Simulation summary

With r2SCAN, we obtain for OsCoRe [Ama2] (no spin) a mass per unit volume of 18.63 g/cm³, a cohesive energy of the solid of 6.76 eV/atom and an electronic density of states at the Fermi level N(EF) of 0.791 per eV per atom.

Calculations on RbPbF3 [Pna21] with r2SCAN+rVV10 yield a cell volume per atom of 20.3 Å³ per atom.

Calculations on Hf2Lu2S3 [P-3m1] (no spin) with PBE yield a cell volume per atom of 19.6 Å³ per atom.

Calculations on MnNaF4 [C2/m] with HSE06 yield a total magnetic moment per atom of 0.67 μB per atom.

With r2SCAN, we obtain for LiNiCrF6 [P42nm] a mass per unit volume of 4.04 g/cm³, an E_hull (compound itself excluded from the hull) of -15 meV per atom and a cohesive energy of the solid of 4.53 eV/atom.

In the lab, LaSb (Fm-3m) shows a formation enthalpy of -261.1 kJ/mol (300 K, direct-reaction isoperibol calorimetry). With PBE, we obtain for LaSb (lanthanum antimonide) [F-43m] a formation energy of -0.73 eV/atom.

With r2SCAN+U, we obtain for VLiSiO4 [Imma] a largest site-resolved magnetic moment of 1.49 μ_B, a magnetic polarization J of 0.00 T and an energy of the lowest non-ferromagnetic order relative to the ferromagnetic state of -106 meV per magnetic atom.

With r2SCAN, we obtain for Au2Hf [I4/mmm] a mass per unit volume of 17.27 g/cm³, a cohesive energy of the solid of 5.00 eV/atom and an electronic density of states at the Fermi level N(EF) of 0.37 per eV per atom.

Calculations on ReAgRa2O6 [Fm-3m] with HSE06 yield a computed band-gap energy of 2.44 eV.

With r2SCAN+rVV10, we obtain for HgIn2S4 [Fd-3m] an energy released on O2 uptake of 3.98 eV per molecule and an O2 mass uptake (step 1) of 34.4 %.

Calculations on MnZrS2 [P63/mmc] with r2SCAN yield a formation energy of -1.45 eV/atom.

With r2SCAN, we obtain for PdTl2BrF3 [Amm2] a formation energy of -1.48 eV/atom.

Calculations on SnMnN2 [Pna2_1] with r2SCAN+rVV10 yield a largest site-resolved magnetic moment of 3.85 μ_B, a magnetic polarization J of 0.00 T and an energy of the lowest non-ferromagnetic order relative to the ferromagnetic state of -164 meV per magnetic atom.

Calculations on GaPt3 [I4/mmm] with r2SCAN yield a mass per unit volume of 18.05 g/cm³, an E_hull (compound itself excluded from the hull) of 136 meV per atom, a cohesive energy of the solid of 5.31 eV/atom and an electronic density of states at the Fermi level N(EF) of 0.89 per eV per atom.

With HSE06, we obtain for Li3CuI4 [P-43m] a computed band-gap energy of 4.20 eV.

Calculations on YScSi3 [Pmmn] with r2SCAN yield a formation energy of -0.65 eV/atom.

With RPBE, we obtain for Sc3Pt2 [R-3] (compare: structure) a V_RPBE of 20.97 Å³ per atom and a ΔEf (RPBE) of -1.027 eV/atom.

Calculations on CaBr2F8 [P4/mcc] with BEEF-vdW yield a cell volume per atom of 18.6 Å³ per atom.

Calculations on cryolite-type sodium yttrium chloride with PBE yield a computed Eg^dir of 5.25 eV.

Calculations on Li4OI2 [P-6] with PBE yield a total magnetic moment per atom of 0.00 μB per atom.

When BaO (Fm-3m) is measured, the band gap is 4.0 eV (rocksalt). With GW (G0W0@HSE06), we obtain for rock-salt barium oxide [Fm-3m] a computed band-gap energy of 4.30 eV.

With r2SCAN, we obtain for K2Ba4Nb2O9(O2) [P1] a computed band-gap energy of 3.36 eV.

With PBEsol+U+V, we obtain for FeCl3 (ferric chloride) [R-3c] (element: Fe) an average Hubbard interaction ⟨U⟩ by the linear-response (LR) method of 5.55 eV, an average metal–ligand intersite Hubbard V from linear response of 0.46 eV and a d character of the VBM (PBEsol+U+V) of 3 %.

When TaTe2 (C2/m) is measured, the volume is 26.32 Å³/atom (diffraction). With r2SCAN+D4, we obtain for TaTe2 [P-3m1] a cell volume per atom of 28.1 Å³ per atom.

As measured, AuRbS (Cmcm) has a volume of 29.63 Å³/atom (diffraction). With HSEsol, we obtain for AuRbS [Cmcm] a cell volume per atom of 29.5 Å³ per atom.

With r2SCAN+D4, we obtain for ZrH2Si2O5 [C2] a formation energy of -2.35 eV/atom.

With PBE, we obtain for CoLiGe [P4/nmm] a total magnetic moment per atom of 0.00 μB per atom.

Calculations on Sn2La4BrCl3 [P-3m1] with HSE06 yield a computed Eg^dir of 0.98 eV.

With r2SCAN+U, we obtain for Sr2CoUO6 [P21/c] a mass per unit volume of 6.82 g/cm³ and an E_hull (compound itself excluded from the hull) of 10 meV per atom.

Calculations on IrRh3Gd2 [R-3m] with r2SCAN yield a bulk modulus B of 175 GPa.

Experiment gives LaLuO3 (perovskite, Pnma) an optical gap of 5.6 eV. With DD-RSH-CAM with spin-orbit coupling, we obtain for LaLuO3 [R3c] a computed band-gap energy of 6.96 eV.

With r2SCAN, we obtain for Ba2KIO6 [Fm-3m] a formation energy of -1.92 eV/atom.